When Al4C2SSe (No. 82) (strained +5.4% in shear between [100] and [001]) is calculated with PBEsol (remark: doubtful), the static εr is 11.

When Si5C3 (I-42m) (+1.5% uniaxial strain along [001]) is calculated with HSE06, the calculated Eg (direct) is 0.975 eV.

When PdNiGe (No. 129) (under biaxial strain of +1.5% in the (110) plane) is calculated with r2SCAN+rVV10, the calculated band gap is 0.0 eV.

When Ti3MoCuNi (No. 139) is calculated with HSE12s, the electronic DOS in a window of about ±0.4 eV centered on the Fermi energy is 0.812 states/eV per atom.

When Cu2GeS3 (No. 44) (uniaxial [001] strain of +2.4%) is calculated with CHGNet 0.3.0 (machine-learned potential) (remark: without LO-TO splitting), the ω_max(Γ) is 292 cm^-1.

We ran r2SCAN on Ta2ZrGe6 (No. 21) and found that its bulk resistivity at room temperature is 20 μΩ·cm.

When K2AlInTe4 (I-42m) is calculated with HSE06, the Debye characteristic temperature from elastic data is 159.2 K.

When unstrained PbO2 (P42/mnm) is measured, the highest zone-centre phonon is 653 cm⁻¹ (Raman). When rutile PbO2 (under biaxial strain of +1.5% in the (110) plane) is calculated with SG4 (remark: without LO-TO splitting), the ω_max(Γ) is 591 cm^-1.

When two-layer pseudowollastonite (CaSiO3) (No. 15) (under biaxial strain of +1% in the (001) plane) is calculated with r2SCAN, the largest O–ligand distance in the first coordination shell is 1.669 Å and the εzz (z normal to the (001) plane) is -0.843 %.

When Cs2BeO2 (No. 139) is calculated with PBEsol, the E_form is -1.7 eV atom⁻¹.

Experiment gives MgO (cubic, Fm-3m) a band gap of 7.5 eV. When MgO (No. 166) is calculated with LDA, the calculated Eg (direct) is 4.100 eV.

When W3Mn (No. 225) is calculated with revTPSS, the average volume per atom is 14 Å³ per atom.